DFT results

revPBE+D3 predicts that geikielite (MgTiO3) (R-3) (remark: of the electrons alone, at long wavelengths) has a refractive index of 2.17 and a birefringence Δn of 0.299. In the lab, it shows a refractive index of 2.19 (geikielite (hexagonal), mean index). DFT (PBE) predicts that BiCu3O2(SeO3)2Cl (Pmmn) (remark: of the electrons alone, at long wavelengths) has a refractive index of 2.56 and a birefringence Δn of 0.560. revPBE predicts that spinel cadmium chromium sulfide (Fd-3m) (remark: of the electrons alone, at long wavelengths) has a refractive index of 3.14 and a birefringence Δn of 0.000. In experiments on it, the refractive index is 2.84 (spinel, at 10000 nm, 298 K, ellipsometry). B3LYP gives rock-salt sodium iodide (remark: of the electrons alone, at long wavelengths) a refractive index of 1.74 and a birefringence Δn of 0.000. In the lab, it shows a refractive index of 1.85 (single crystal). revPBE+D3 gives kyawthuite (bismuth antimonate) (remark: of the electrons alone, at long wavelengths) a refractive index of 2.37 and a birefringence Δn of 0.117. DFT-LDA gives rock-salt strontium selenide (remark: of the electrons alone, at long wavelengths) a refractive index of 2.35 and a birefringence Δn of 0.000. When SrSe (Fm-3m) is measured, the refractive index is 2.22 (at 589 nm). DFT (PBEsol) gives cubic lithium barium fluoride (Pm-3m) (remark: of the electrons alone, at long wavelengths) a refractive index of 1.64 and a birefringence Δn of 0.000. Experimentally, it has a refractive index of 1.544 (powder, at 589 nm, grain immersion). revPBE predicts that cubic carbon (Fd-3m) (remark: of the electrons alone, at long wavelengths) has a refractive index of 2.43 and a birefringence Δn of 0.000. As measured, it has a refractive index of 2.42 (diamond, average index). As measured, C (graphite, P63/mmc) has a size of the birefringence of 0.5 (single crystal). HSEsol predicts that rock-salt NaBr (Fm-3m) (remark: of the electrons alone, at long wavelengths) has a refractive index of 1.66 and a birefringence Δn of 0.000. As measured, it has a refractive index of 1.641 (NaCl type, at 589 nm, 291 K). r2SCAN meta-GGA gives cubic Ca3Al2Si3O12 (Ia-3d) (lattice parameters and atomic positions from r2SCAN+rVV10) (remark: of the electrons alone, at long wavelengths) a refractive index of 1.75 and a birefringence Δn of 0.000. When it is measured, the refractive index is 1.73 (grossular garnet, single crystal, at 589 nm). DFT (PBE) gives hexagonal gallium nitride (remark: of the electrons alone, at long wavelengths) a refractive index of 2.45 and a birefringence Δn of 0.0378. When it is measured, the refractive index is 2.33. HSE06 hybrid DFT predicts that ZnCr2O4 (Fd-3m) (on the r2SCAN+D4 structure) (remark: on the structure from r²SCAN+D4, of the electrons alone, at long wavelengths) has a refractive index of 2.09 and a birefringence Δn of 0.000. r²SCAN0 predicts that CaV2O6 (C2/m) (remark: of the electrons alone, at long wavelengths) has a refractive index of 1.82 and a birefringence Δn of 0.147. r2SCAN meta-GGA gives rhombohedral lithium niobate (R3c) (r2SCAN-D4 optimized structure) (remark: of the electrons alone, at long wavelengths) a refractive index of 2.22 and a birefringence Δn of 0.0541. In the lab, it shows a refractive index of 2.286 (trigonal, at 633 nm) and a size of the birefringence of 0.086 (single crystal, at 633 nm). r²SCANh predicts that Pb5(PO4)3Cl (P63/m) (remark: of the electrons alone, at long wavelengths) has a refractive index of 1.99 and a birefringence Δn of 0.00189. In the lab, Pb5(PO4)3Cl (P63/m) shows a refractive index of 2.058 (pyromorphite, at 589 nm) and a size of the birefringence of 0.012 (pyromorphite, at 589 nm). B3LYP predicts that LiZnPO4 (Cc) (remark: of the electrons alone, at long wavelengths) has a refractive index of 1.57 and a birefringence Δn of 0.00933. B3LYP gives NH6AsO4 (I-42d) (remark: of the electrons alone, at long wavelengths) a refractive index of 1.53 and a birefringence Δn of 0.0762. In the lab, it shows a refractive index of 1.577 (tetragonal, at 589 nm, in the basal plane). HSE06 hybrid DFT predicts that orthorhombic strontium thiogallate (Fddd) (remark: of the electrons alone, at long wavelengths) has a refractive index of 2.16 and a birefringence Δn of 0.207. HSE06+D3 gives rhombohedral potassium iodate (R3m) (remark: of the electrons alone, at long wavelengths) a refractive index of 1.84 and a birefringence Δn of 0.145. Experimentally, KIO3 (monoclinic) has a refractive index of 1.832 (single crystal, at 589 nm, greatest principal value). DFT-LDA predicts that B1 lithium chloride (remark: of the electrons alone, at long wavelengths) has a refractive index of 1.78 and a birefringence Δn of 0.000. Experiment gives it a refractive index of 1.66 (rocksalt, single crystal). PBE0 predicts that cubic barium zirconate (Pm-3m) (remark: of the electrons alone, at long wavelengths) has a refractive index of 2.05 and a birefringence Δn of 0.000. PBE0 predicts that monoclinic europium(III) tungstate (C2/c) (remark: of the electrons alone, at long wavelengths) has a refractive index of 1.92 and a birefringence Δn of 0.0426. r²SCAN+rVV10 with independent particles and r²SCAN+rVV10's gap, at 589 nm gives rock-salt rubidium bromide (lattice parameters and atomic positions from r2SCAN+rVV10) a refractive index of 1.66 and a birefringence Δn of 0.000. In the lab, it shows a refractive index of 1.55 (rocksalt, single crystal). BLYP predicts that mullite-type BiMn2O5 (remark: of the electrons alone, at long wavelengths) has a refractive index of 3.12 and a birefringence Δn of 0.140.